Benchmark for melilite-type Gd2Be2GeO7

Volume
- calculated, r²SCAN: 11.2 Å³/atom
- experiment: 11.29 Å³/atom (diffraction)

Curie-Weiss temperature
- calculated, r²SCAN: -4.8 K
- experiment: -3.05 K (from a fit between 20 and 300 K, by magnetic susceptibility, on a powder)